DFT results

Formula & Symmetry & System & Functional & Remark & Result & measured \\
\hline
rhombohedral Sc2SeP & R-3m & - & MACE-MPA-0 (machine-learned potential) & - & elastic stiffness c44 66.36 GPa; Poisson's ratio (Voigt–Reuss–Hill average) 0.204; longitudinal sound velocity v_l (polycrystalline) 6.110 km/s; polycrystalline transverse sound velocity 3.724 km/s; Debye temperature (elastic) 454.0 K & - \\
cubic TiTa2Mo intermetallic & Fm-3m & - & BEEF-vdW & - & incompressibility 187 GPa & - \\
orthorhombic Al3B2Sb5 & Imm2 & - & r2SCAN & - & lowest optical-branch frequency at the BZ center (negative for an imaginary mode) 56.25 cm⁻¹; average lattice thermal conductivity at room temperature 29.22 W m-1 K-1; directionally averaged lattice thermal conductivity at room temperature without isotope scattering 30.69 W m-1 K-1 & - \\
Cs3RbCu2P2 & Pm & -3.6% biaxial strain in the (100) plane & PBEsol & - & elastic strain energy 3.941 meV atom⁻¹; average in-plane normal stress (+ tensile, − compressive) -0.534 GPa & - \\
rhombohedral manganese hafnium fluoride (MnHfF6) & R-3 & in the MnTiF6 lattice & PET-OMat-S (machine-learned potential) & without LO-TO splitting & highest phonon wavenumber at q = 0 (without LO–TO splitting) 633 cm⁻¹ & - \\
Ru2Si3 & I4/mmm & - & r2SCAN & - & mean density of states in a window of roughly ±0.2 eV centred on E_F 0.399 states/eV per atom; spin polarization ratio near the Fermi energy -12.06 %; maximum spin magnetic moment on a single atom 0.598 μB; free-carrier plasma energy averaged over all directions 4.676 eV; intraband plasma energy for polarisation parallel to the basal plane 4.946 eV; Drude plasma frequency for light polarized along c 4.084 eV & - \\
hexagonal YNi3Au2 intermetallic & P6/mmm & in the YNi3Cu2 lattice & PBEsol & - & magnetization M 0.00 Bohr magnetons per atom & - \\
rhombohedral B3AlP2As2 & R3m & - & PET-MAD-S 1.6 (machine-learned potential) & - & incompressibility 116 GPa & - \\
Lu4Te5S & Pm & - & r2SCAN & - & calculated band gap 1.15 eV & - \\
rhombohedral cesium potassium copper arsenide (CsK2Cu3As2) & R-3m & under 2 GPa & r2SCAN & - & (V − V_0)/V_0 -6.270 % & - \\
tetragonal zinc(II) oxide & P42/mmc & - & HSE06 & doubtful & calculated minimum vertical band gap 1.464 eV & ZnO (wurtzite, P63mc): band gap = 3.2 eV \\
hexagonal zirconium molybdenum selenide (ZrMoSe4) & P-6m2 & in the TiMoSe4 lattice & BEEF-vdW & - & calculated band gap 0.00 eV & - \\
tetragonal magnesium yttrium zirconium carbide (MgYZr2C) & P4/mmm & - & PBEsol & - & basal-plane resistivity scaling figure of merit (ρ_0λ) 15.84 10⁻¹⁶ Ω m²; bulk resistivity × MFP, c direction 15.13 10⁻¹⁶ Ω m²; Poisson's ratio (Voigt–Reuss–Hill average) 0.216; longitudinal sound velocity v_l (polycrystalline) 6.349 km/s; polycrystalline transverse sound velocity 3.823 km/s; Debye temperature (elastic) 460.6 K & - \\
hexagonal Nb4B2SnGe & P-6m2 & - & r2SCAN & - & mean density of states in a window of roughly ±0.2 eV centred on E_F 0.485 states/eV per atom & - \\
trigonal RbSrSbCl6 & P312 & - & PET-OMAD-S+D3(BJ) (machine-learned potential) & doubtful: it relaxed to a cell whose proportions differ from the given one's by over 8% & incompressibility 16 GPa & - \\
rhombohedral ZnInAsSe & R3m & - & MACE-MPA-0 (machine-learned potential) & - & Hill shear modulus 21.42 GPa; Young's modulus (Voigt–Reuss–Hill average) 56.74 GPa; elastic stiffness c11 87.48 GPa; elastic stiffness c12 39.11 GPa; elastic stiffness c13 31.76 GPa; elastic stiffness c33 104.8 GPa & - \\
monoclinic CaHfGeO5 & C2/c & - & HSE06 & - & calculated band gap 5.70 eV & - \\
ScZn4Al & F-43m & - & HSE06 & - & volume 16.5 Å^3/atom & - \\
1T-titanium(IV) sulfide & P-3m1 & uniaxially strained by -1% along [11-20] & HSE06+D3(BJ) & - & lowest optical-branch frequency at the BZ center (negative for an imaginary mode) 147.3 cm⁻¹ & - \\
trigonal lanthanum lutetium oxide & P3m1 & under 3 GPa & HSE06@PBE & - & calculated band gap 6.06 eV & LaLuO3 (Pnma): optical gap = 5.6 eV (at an unstated temperature, on a single crystal) \\
AgGaCl4 & I-4 & - & HSE06 & - & length of lattice vector c 10.44 Å; density 2.746 g cm⁻³; mean nearest-neighbor separation 2.262 Å & - \\
tetragonal Au3AgNi2 intermetallic & P4/mmm & - & HSE06 & doubtful: the cell isn't fully relaxed & volume 15.6 Å^3/atom & - \\
rhombohedral lutetium aluminum nitride (Lu4Al3N7) & R3m & - & PBEsol & - & ΔH_f -1.51 eV/atom & - \\
orthorhombic Pd3Pt3Cu2 intermetallic & Immm & - & OFR2 & - & volume 14.0 Å^3/atom & - \\
tetragonal MgPt2Al intermetallic & P4/mmm & - & HSE06 & - & mean density of states in a window of roughly ±0.2 eV centred on E_F 0.187 states/eV per atom & - \\
monoclinic tungsten diarsenide & C2/m & +2.4% equibiaxial strain in (010), other strain components zero & r2SCAN+SOC & - & calculated band gap 0.00 eV & - \\
monoclinic lanthanum zinc mercury silicide (La2Zn3Hg3Si2) & C2 & - & AM05 & - & calculated band gap 0.00 eV & - \\
orthorhombic La2Ir2Ag intermetallic & Immm & - & PBEsol & - & lowest optical-branch frequency at the BZ center (negative for an imaginary mode) 54.35 cm⁻¹ & - \\
tetragonal WRu2Ni intermetallic & I4/mmm & in the WCo2Ni lattice & HISS & - & magnetization M 0.39 Bohr magnetons per atom & - \\
tetragonal Zr2PdNiCu2In2 & P-4m2 & - & PBEsol & without LO-TO splitting & highest phonon wavenumber at q = 0 (without LO–TO splitting) 216 cm⁻¹ & - \\
tetragonal indium gallium aluminum antimonide (In3GaAl2Sb6) & P-4m2 & - & TM & doubtful: it includes the strain energy of another functional's geometry & ΔH_f -0.03 eV/atom & - \\
monoclinic ordered Sr0.2Ca0.8S & C2/m & - & r2SCAN & - & volume 24.0 Å^3/atom & - \\